Computed values

Crystal; Space group; Case; Method; Remark; Result; observed
In2KLiSe4; I-4; -; MS2; doubtful: it includes the strain energy of another functional's geometry; ΔHf -0.87 eV/atom; -
AgPd2Zn; Fm-3m; at 8 GPa; PET-OMAD-S (machine-learned potential); -; volume per atom 14.0 Å3/atom; -
AuC4N4Rb3; R3c; on the lattice of K3AuC4N4; r²SCAN; -; theoretical E_gap 4.66 eV; -
A15 Nb3Si; Pm-3n; +1% uniaxial strain along [110]; HSE06; doubtful: the cells may differ in a second way, such as a distortion that only some of them made, so their differences needn't come from the stated change; volume per atom 16.5 Å3/atom; unstrained Nb3Si (Pm-3m): volume 18.79 Å³/atom (diffraction)
O8SeTe3; C2; -; HSE06; -; min. optical phonon freq. at Γ (imag. as negative) -36.39 1/cm; -
GeNiO3; R3c; -; PBEsol; "not the ground state; doubtful: the gap is so narrow that the bands may be inverted"; effective mass of electrons 0.29 m_e; -
H4SnNCl3; R3; at 1.5 GPa; rVV10; -; volume per atom 18.1 Å3/atom; -
ordered GaP0.625Sb0.375; Pm; -; r²SCAN; -; "lattice parameter a 6.614 Å; cell parameter along the b axis 4.019 Å; cell length c 13.95 Å; theoretical density 4.826 g/cm3; average distance from each atom to its closest neighbor 2.412 Å; interaxial angle β in the conventional cell 90.01 degrees"; -